Simulation summary

O4SnZr(100) slab (space group I-4m2), 7.9 Å thick film; HISS+SOC; calculated direct gap Eg,dir: 5.465 eV
GaAlN2 (space group Pca21), (100) surface, 10.9 Å film; GGA-PBEsol; calculated direct gap Eg,dir: 2.268 eV
BeZn3S2Se2 (space group R3m), (11-20) surface, 9.5 Å film; r²SCAN; calculated direct gap Eg,dir: 2.930 eV
Hf2MgO5 (space group Cmcm); GGA-PBEsol; calculated direct gap Eg,dir: 4.841 eV
F6PdTl2 (space group P-3m1); HSE; calculated direct gap Eg,dir: 3.752 eV
BaO (space group P63/mmc), (10-10) surface, 11.7 Å film; vdW-DF2; calculated direct gap Eg,dir: 1.346 eV [observed: bulk BaO (NaCl type, Fm-3m): smallest direct gap 3.98 eV (single crystal, 2 K, direct gap at X point)]
Ca2GeP2(100) slab (space group Cmc21), 7.6 Å thick film; PBEsol+D3(BJ); calculated direct gap Eg,dir: 0.734 eV
BaF4H2O2Te(100) slab (space group Pmn21), 4.1 Å thick film; GGA-PBEsol; calculated direct gap Eg,dir: 4.840 eV [observed: bulk BaF4H2O2Te (Pmn21): optical gap 5.9 eV]
CdGa4SSb4 (space group R3m); MS0; calculated direct gap Eg,dir: 0.195 eV
SrS3 (strontium trisulfide) (space group P-421m), (100)-oriented surface, 13.3 Å thick film; HSE; calculated direct gap Eg,dir: 2.454 eV
Sc4N2Se3 (space group C2/m); HSE; calculated direct gap Eg,dir: 2.355 eV
HgPb5Te6(010) slab (space group C2/m), 20.3 Å thick film; HSE; calculated direct gap Eg,dir: 0.760 eV
S4ScTa (space group P2/m), ultrathin sheet, 2L; HSE06+D3; calculated direct gap Eg,dir: 0.782 eV
Br7Nb3S (space group P3m1), ultrathin sheet, 1 ML; HSE06+D3(BJ); calculated direct gap Eg,dir: 1.678 eV
ordered Rb0.8K0.2F(100) slab (space group I4/mmm), 7.9 Å thick film; HSE; calculated direct gap Eg,dir: 6.095 eV
ordered Cs0.4Li0.6Br (space group C2/m); HISS+SOC; calculated direct gap Eg,dir: 5.923 eV
Ba2AuP (space group R-3m), (11-20) surface, 13.9 Å film; HSE; calculated direct gap Eg,dir: 1.052 eV
BeS5Zn4(100) slab (space group I-4m2), 7.4 Å thick film; HSE; calculated direct gap Eg,dir: 3.905 eV
ordered Mg0.25Hg0.5Zn0.25S(11-20) slab (space group R3m), 8.0 Å thick film; HSE; calculated direct gap Eg,dir: 2.492 eV
tetragonal silver tantalate(101) slab, 6.4 Å thick film; r²SCAN; calculated direct gap Eg,dir: 2.838 eV
In5NP4(11-20) slab (space group R3m), 8.1 Å thick film; HISS; calculated direct gap Eg,dir: 1.856 eV
Cd2Zn2S3Se (space group R3m), (11-20) surface, 6.0 Å film; HSE; calculated direct gap Eg,dir: 2.848 eV
AlAs3In2(10-10) slab (space group P63mc), 3.6 Å thick film; HSE; calculated direct gap Eg,dir: 2.262 eV
Cs2CaF4 (space group I4/mmm), (001) surface, 7.4 Å film; vdW-DF3-opt2; calculated direct gap Eg,dir: 5.026 eV
CdZn3S3Te (space group Cm), (010) surface, 5.9 Å film; HSE; calculated direct gap Eg,dir: 3.045 eV
CsScCdCl6 (space group P312), (11-20) surface, 13.3 Å film; r²SCAN; calculated direct gap Eg,dir: 3.803 eV
At2Pb (space group R-3m), ultrathin sheet, 2L; LDA (VWN); calculated direct gap Eg,dir: 1.820 eV
AsPtSb(001) slab (space group P213), 12.4 Å thick film; HSE; calculated direct gap Eg,dir: 0.311 eV
Li2SrSe2 (space group P-3m1), (11-20) surface, 6.4 Å film; HSE; calculated direct gap Eg,dir: 3.288 eV
F6K3La(010) slab (space group C2/m), 6.7 Å thick film; GGA-PBEsol; calculated direct gap Eg,dir: 5.537 eV
CdK2SiTe4, (100) thin film, thickness: approx. 13 Å, indexing: ordered cell, substitution: Se for outermost Te; rVV10; calculated direct gap Eg,dir: 1.469 eV
BeBr4Cu2(100) slab (space group I-42m), 11.2 Å thick film; SCAN+rVV10; calculated direct gap Eg,dir: 2.495 eV